We ran AM05 on FeCoPtAu5 (Pmm2) and found that its net moment is 0.62 μB/atom.
We ran HSE06 on Ag₃Mn₃VTe₈ (#166) and found that its net moment is 0.90 μB/atom.
When Pb2FeTaO6 (P4/mmm) is calculated with LDA (VWN) (remark: not the ground state), the net moment is 0.37 μB/atom.
When MoZrTi2O8 (P422) (at 3 GPa) is calculated with HSE06, the net moment is 0.17 μB/atom.
In experiments on unstrained Mn2CoIn (F-43m), the saturation moment per atom is 0.475 μB (polycrystal, 5 K, SQUID). We ran LDA (VWN) on Mn₂CoIn (#216) ((001) in-plane biaxial strain of +3.6%) (remark: doubtful) and found that its net moment is 0.41 μB/atom.
We ran rMS-RPBEl on V₂IrNi₂Si₄ (#156) (uniaxial [0001] strain of -2%) and found that its net moment is 0.20 μB/atom.
We ran mBEEF on CrCu₃ (#139) (at the lattice parameters of CrAl₃) and found that its net moment is 0.00 μB/atom.
We ran LAK on HgMn₆Te₇ (#119) and found that its net moment is 2.14 μB/atom.